{"compound": "Lu1 P6 Y3 Zr2", "space_group": "Amm2, orthorhombic", "method": "PET-OMat-S (machine-learned potential)", "B0 [GPa]": 97}
{"compound": "Cr4Ru", "space_group": "I4/m", "system": "-1% biaxial strain in the (001) plane", "method": "PET-OMAD-S (machine-learned potential)", "strain energy [meV/atom]": 3.120, "mean in-plane stress (negative in compression) [GPa]": -4.298}
{"compound": "Au1 Ga6 La1", "space_group": "P4/mmm, tetragonal", "system": "+2% biaxial strain in the (100) plane", "method": "PET-OMat-S (machine-learned potential)", "cell volume per atom [Å^3/atom]": 20.7}
{"compound": "Si4GeSn3", "space_group": "Pmm2", "method": "r2SCAN+SOC", "cell volume per atom [Å^3/atom]": 25.5}
{"compound": "Co2 Cu1 Nb3", "space_group": "P-3m1, trigonal", "system": "+1% uniaxial strain along [11-20]", "method": "hybrid DFT (HSE06)", "cell volume per atom [Å^3/atom]": 14.1}
{"compound": "C1 In1 O1 Sc1", "space_group": "P6₃mc, hexagonal", "method": "DFT-PBEsol", "harmonic average of the effective mass of holes over crystal directions [m0]": 0.585, "arithmetic mean of the Voigt and Reuss shear moduli [GPa]": 73.68, "Hill-averaged Young's modulus [GPa]": 189.8, "C11 [GPa]": 275.1, "C12 [GPa]": 80.99}
{"compound": "PoO2", "space_group": "Fm-3m", "method": "DFT-PBEsol", "lowest q = 0 optical phonon frequency ν_opt (minus sign if imaginary) [cm^-1]": 133.6}
{"compound": "As4 B2 Ga3 Sb1", "space_group": "R3m, rhombohedral", "method": "LAK", "calculated bandgap energy [eV]": 0.00}
{"compound": "Al2 In2 N1 P3", "space_group": "Pmm2, orthorhombic", "system": "+3% uniaxial strain along [010]", "method": "DFT-PBEsol", "cell volume per atom [Å^3/atom]": 20.0}
{"compound": "Mg2 S3 Te2 Zn3", "space_group": "R3m, rhombohedral", "system": "+1% uniaxial strain along [1-100]", "method": "DFT (r2SCAN)", "strain energy [meV/atom]": 0.528, "axial stress under uniaxial loading (tensile positive) [GPa]": 0.694}
{"compound": "Mg2 Sn1 Ti1", "space_group": "P4/mmm, tetragonal", "method": "hybrid DFT (HSE06)", "calculated bandgap energy [eV]": 0.00}
{"compound": "CdNi", "space_group": "R-3m", "lab value": "CdNi (Fd-3m): volume 15.41 Å³/atom (293 K, diffraction)", "method": "PET-OMat-S (machine-learned potential)", "cell volume per atom [Å^3/atom]": 15.7}
{"compound": "Mg1 Pb2 S3", "space_group": "Immm, orthorhombic", "method": "PET-OMAD-S (machine-learned potential)", "lowest q = 0 optical phonon frequency ν_opt (minus sign if imaginary) [cm^-1]": -72.36}
{"compound": "Cr3 Cu2", "space_group": "I4/mmm, tetragonal", "system": "at 4 GPa", "method": "DFT-PBEsol", "remark": "doubtful", "magnetic moment [Bohr magnetons per atom]": 0.28}
{"compound": "H6 Ir1 K1 Pb1", "space_group": "P3m1, trigonal", "method": "DFT-PBEsol", "calculated bandgap energy [eV]": 1.79}
{"compound": "Ba2SiGeO6", "space_group": "P21", "method": "DFT (r2SCAN)", "E_form [eV/atom]": -2.86}
{"compound": "Ga1 Hf1 Ru2", "space_group": "Immm, orthorhombic", "method": "DFT-PBEsol", "cell volume per atom [Å^3/atom]": 14.9}
{"compound": "Al6 Au1 Zn2", "space_group": "P-62m, hexagonal", "method": "r2SCAN+rVV10", "electronic DOS in a window of about ±0.2 eV centered on the Fermi energy [states/eV per atom]": 0.247}
{"compound": "Co1 Mo1 W2", "space_group": "Ama2, orthorhombic", "method": "SevenNet-0 (machine-learned potential)", "polycrystalline shear wave velocity [km s⁻¹]": 2.351, "elastic-constant Debye temperature TD [K]": 322.1}
{"compound": "Ca2 O5 Zn3", "space_group": "R-3m, rhombohedral", "method": "PET-MAD-S 1.6 (machine-learned potential)", "lowest q = 0 optical phonon frequency ν_opt (minus sign if imaginary) [cm^-1]": 72.22, "mean κ_lat (T = 300 K) [W/(m·K)]": 3.245, "κL perpendicular to c at 300 K [W/(m·K)]": 3.413, "lattice thermal conductivity in the c direction at 300 K [W/(m·K)]": 2.910, "directionally averaged lattice thermal conductivity at 300 K without isotope scattering [W/(m·K)]": 3.262}
{"compound": "Co1 Mn1 Sn1 Ti1", "space_group": "F-43m, cubic", "method": "r2SCAN-L", "remark": "doubtful: the gap is so narrow that the bands may be crossed or inverted", "calculated bandgap energy [eV]": 0.07}
{"compound": "Mo1 Rh1", "space_group": "Cmmm, orthorhombic", "method": "rev-vdW-DF2", "cell volume per atom [Å^3/atom]": 14.5}
{"compound": "Ca1 Cl1 Cs1 S1", "space_group": "R3m, rhombohedral", "method": "rVV10", "remark": "without LO-TO splitting", "highest-frequency Γ mode without LO–TO splitting [cm^-1]": 254}
{"compound": "Ni2 Pd1 V1", "space_group": "P4/mmm, tetragonal", "method": "DFT (r2SCAN)", "remark": "doubtful", "electronic DOS in a window of about ±0.4 eV centered on the Fermi energy [states/eV per atom]": 0.947, "enthalpy of mixing ΔH_mix from the Pm-3m end members VPd₃ and VNi₃ [meV/atom]": 48.45}
{"compound": "4H-SnS₂", "system": "+1% biaxial strain in the (0001) plane", "lab value": "unstrained SnS2 (CdI2 type (C6), P-3m1): smallest direct gap 2.88 eV (direct transition, optical absorption)", "method": "HSE06+D3(BJ)", "calculated direct gap Eg,dir [eV]": 2.392}
{"compound": "Ge2 In1 Sr1 Zn1", "space_group": "Imm2, orthorhombic", "method": "DFT-PBEsol", "E_form [eV/atom]": -0.31}
{"compound": "CsCl-type CsI", "space_group": "Pm-3m, cubic", "system": "at 1 GPa", "lab value": "CsI (CsCl type, Pm-3m) at ambient pressure: band gap 6.1 eV", "method": "DFT (LDA)", "calculated direct gap Eg,dir [eV]": 3.701}
{"compound": "Ga1 Na1 O8 Se2", "space_group": "C2/m, monoclinic", "method": "HLE16", "⟨ε∞⟩": 2.664, "mean long-wavelength refractive index": 1.632}
{"compound": "Ge2 S3 Se1", "space_group": "P-3m1, trigonal", "method": "HSE06+D3(BJ)", "cell volume per atom [Å^3/atom]": 19.5}
{"compound": "CdSiSb2", "space_group": "I-42d", "method": "TM", "remark": "doubtful: it includes the strain energy of another functional's geometry", "E_form [eV/atom]": 0.14}
{"compound": "Zr3Pd", "space_group": "Pm-3n", "method": "DFT-PBEsol", "remark": "without LO-TO splitting", "highest-frequency Γ mode without LO–TO splitting [cm^-1]": 239}
{"compound": "In1 V2", "space_group": "I4/mmm, tetragonal", "system": "+1.5% uniaxial strain along [001]", "method": "DFT (r2SCAN)", "electronic DOS in a window of about ±0.2 eV centered on the Fermi energy [states/eV per atom]": 0.633, "Fermi-surface average of vF [10⁵ m/s]": 3.842, "orientationally averaged unscreened plasma frequency [eV]": 4.187, "intraband plasma energy for polarisation parallel to the basal plane [eV]": 4.922, "orientationally averaged ρλ figure of merit [10⁻¹⁶ Ω m²]": 12.30, "ρλ perpendicular to the c-axis [10⁻¹⁶ Ω m²]": 8.892}